Calculated properties

Au1 Ni1 Se2 [Amm2], at 4.5 gigapascals | SevenNet-0 (machine-learned potential) | V/N: 20.8 A^3/atom
Sc2InGaN4 [P21/m], -0.8% biaxial strain in the (001) plane | PBEsol | calculated minimum direct band gap: 1.335 eV
Co1 Cr1 Se1 Te1 [P3m1] | PBEsol | E_form: -0.06 eV/atom
WZ indium arsenide, (11-20)-plane biaxial strain: +1%, cell clamped out of plane | r2SCAN+D4 (remark: doubtful: so small a gap may close between the k-points) | calculated energy gap: 0.03 eV [experimental value: InAs (wurtzite, P63mc): band gap 0.48 eV (nanostructure, 10 K, polarized photocurrent spectroscopy)]
Cd3 Se2 Te1 [Cmc21], -3.6% axial strain in the [100] direction | PBEsol | longest Te bond length in the first coordination shell: 2.803 Å | mean lateral strain ε_lat: 1.236 %
ZrTiGeSi3 [C2], +2% biaxial strain in the (001) plane | SevenNet-0 (machine-learned potential) | V/N: 16.3 A^3/atom
Bi3 Sb1 Se6 [R3m] | SevenNet-0+D3(BJ) (machine-learned potential) | V/N: 27.8 A^3/atom
Si9 Sn7 [R3m] | PBEsol | a-axis length: 4.180 Å | lattice constant c: 82.34 Å | ρ: 4.333 g/cm^3 | average nearest-neighbor distance: 2.489 Å | shortest Sn–neighbor distance in the first coordination shell: 2.572 Å | longest Sn bond length in the first coordination shell: 2.823 Å
Sn2Mo3Ge5 [I-4m2] | PBE | mean density of states in a window of roughly ±0.2 eV centred on EF: 0.801 states/eV per atom
BaCaTi2O6 [P4/mmm] | r2SCAN (remark: doubtful: it includes the strain energy of another functional's geometry) | E_form: -3.41 eV/atom
cubic barium zirconate, initialized in the R3m phase | BLYP (remark: doubtful: it includes the strain energy of another functional's geometry) | ΔE relative to P63/mmc: -50.33 meV per atom
Au3 Cs1 Se2 [P-3m1], ε_biax = -2.25% in the (10-10) plane | PBE | calculated energy gap: 2.05 eV
In [I4/mmm] | r2SCAN | ρ: 7.261 g/cm^3 | average nearest-neighbor distance: 3.285 Å [experimental value: density 7.31 g/cm³ (A6, 298 K)]
HgInAl [F-43m] | PBEsol | mean density of states in a window of roughly ±0.2 eV centred on EF: 0.341 states/eV per atom | Fermi-surface average of vF: 11.40 10⁵ m/s
Cd1 Hg1 Se4 Sn1 [I-4] | PET-OMat-S (machine-learned potential) | C44: 16.07 GPa
SiGe [Pmna], -2% biaxial strain in the (001) plane | GFN1-xTB (tight binding) (remark: without LO-TO splitting) | highest optical phonon frequency at Γ: 454 cm^-1 [experimental value: Si0.5Ge0.5 (diamond-type random alloy, Fd-3m): highest zone-centre phonon 490 cm⁻¹ (film, 300 K, Raman scattering)]
SnGeSi6 [P3m1] | PBE | E_form: 0.10 eV/atom
Mg1 Mn4 S6 [R-3], ε_biax = -1.2% in the (0001) plane | PBEsol | mean density of states in a window of roughly ±0.4 eV centred on EF: 0.567 states/eV per atom | degree of spin polarisation around EF: -1.22 % | largest atomic spin magnetic moment: 2.996 μ_B | total energy per atom referenced to zero strain: 1.579 meV per atom | mean in-plane normal stress in the tension-positive convention: -1.405 GPa
SiGe3 [R3m] | HSE06 | calculated energy gap: 0.98 eV
C1 Hf1 N1 Zr1 [P3m1], +2.4% axial strain in the [1-100] direction | r2SCAN+rVV10 | V/N: 12.4 A^3/atom
Al4 As1 P3 [Cm], -3.6% axial strain in the [010] direction | PBE | V/N: 21.1 A^3/atom
Al1 Ga3 O6 [R32], ordered R32 structure with 50% unlike-atom pairs | MACE-MPA-0 (machine-learned potential) | V/N: 9.6 A^3/atom
In3 N1 Te3 [P-62m], lattice parameters set to Sc3NTe3 values | PBE | mean density of states in a window of roughly ±0.2 eV centred on EF: 0.516 states/eV per atom
HgZn3S4 [P3m1] | PBE | hole effective mass mh* harmonically averaged over directions: 0.404 m0
Ge1 Si1 Sn2 [R3m] | r2SCAN | E_form: 0.08 eV/atom
Sc5AlIn2N8 [P2], -2.25% biaxial strain in the (001) plane, other dimensions held | PBEsol | me*: 0.44 m0
WS2, sheet, -1% biaxial strain in its plane | WC | EA: 3.72 eV
K1 La1 O6 Zr2 [P4/mmm] | PBEsol+U | C33: 346.8 GPa | C44: 68.28 GPa | Voigt-Reuss-Hill Poisson ratio ν_VRH: 0.279 | polycrystalline longitudinal elastic wave velocity vl: 7.190 km s⁻¹ | speed of sound (shear waves, polycrystal): 3.979 km s⁻¹ | Debye temperature from elastic wave velocities: 548.9 K
Ge2SiN4 [Cc], +3% biaxial strain in the (100) plane | PBEsol | a-axis length: 6.626 Å | cell length b: 9.732 Å | lattice constant c: 5.961 Å | ρ: 4.897 g/cm^3 | average nearest-neighbor distance: 1.799 Å | shortest Ge–neighbor distance in the first coordination shell: 1.836 Å
CrCoHgZn [P4mm], at 8 GPa | PBEsol | magnetic moment: 1.07 Bohr magnetons per atom
Al6 As5 P1 [Pm], ε_biax = -3% in the (001) plane | r2SCAN | me*: 0.30 m0
N4 O4 Ta3 V1 [Cm] | PBEsol (remark: doubtful) | hole effective mass mh* harmonically averaged over directions: 1.446 m0